Computed values

Within r2SCAN, Ca2ZnAsN(100) surface in P21/m, #11 (CaN termination above Ca, from the bulk band edges) is found to have an ionization potential of 2.38 eV.

Within r2SCAN, ZnBeSe2(11-3) surface in Cm, #8 (Se termination above ZnBeSe, from the bulk band edges) is found to have an ionization potential of 6.01 eV.

Within HSE06, ordered Mg0.2Hg0.4Cd0.4Te(001) surface in I-4m2, #119 (half a layer of Hg termination above Te and Cd, from the bulk band edges) is found to have an ionization potential of 5.37 eV.

Ba2SrTeO6(01-12) surface in R-3, #148 (O termination above 2 Ba, from the bulk band edges) was studied in HSE06, where its ionization potential equals 5.21 eV.

Within HSE06, the (11-20) surface of NiTiO3 in R3c (ending in O over O and O, from the bulk band edges) is found to have an ionization potential of 7.84 eV.

The (10-11) surface of NiPdF6 in R-3 (ending in half a plane of Ni over F, from the bulk band edges) was studied in r²SCAN+U, where its ionization potential equals 9.72 eV.

orthorhombic LaScO3(010) surface (half a layer of LaO termination above O, from the bulk band edges) was studied in HSE06, where its ionization potential equals 5.22 eV.

Within HSE06, TbAl3Cl12(10-12) surface in P3112, #151 (Cl termination above Cl and 2 Cl, from the bulk band edges) (remark: 4f levels left out) is found to have an ionization potential of 8.85 eV.

MgS(100) surface in F-43m, #216 (half a layer of Mg termination above S, from the bulk band edges) was studied in HSE06, where its ionization potential equals 6.15 eV.

cubic perovskite KNiF3(100) surface (NiF2 termination above KF, from the bulk band edges) was studied in HSE06, where its ionization potential equals 7.86 eV.

Within HSE06, the (100) surface of Mg6NiO8 in Fm-3m (ending in O over Mg4O2, from the bulk band edges) is found to have an ionization potential of 6.58 eV.

Within r²SCAN+rVV10, Sb2Se3(010) surface in P21/c, #14 (Se termination above Se and 2 Sb, from the bulk band edges) is found to have an ionization potential of 5.32 eV. Experiment gives Sb2Se3 (orthorhombic, Pbnm setting, Pnma) an ionisation energy of 5.13 eV ((100) face, XPS valence band edge and secondary electron cut-off).

The (011) surface of CsCuS4 in P212121 (ending in Cs over S, from the bulk band edges) was studied in r²SCAN+rVV10, where its ionization potential equals 4.02 eV.

Within HSE06, monoclinic Dy2O3(100) surface in C2/m, #12 (O termination above Dy, from the bulk band edges) (remark: 4f levels left out) is found to have an ionization potential of 6.26 eV.

Within HSE06, Ag2MgGeTe4(001) surface in I-42m, #121 (half a layer of Ag termination above 2 Te, from the bulk band edges) is found to have an ionization potential of 5.09 eV.

Within HSE06, ordered ZnSnSb0.5P1.5(001) surface in C2, #5 (half a layer of Sb termination above Zn, from the bulk band edges) is found to have an ionization potential of 4.72 eV.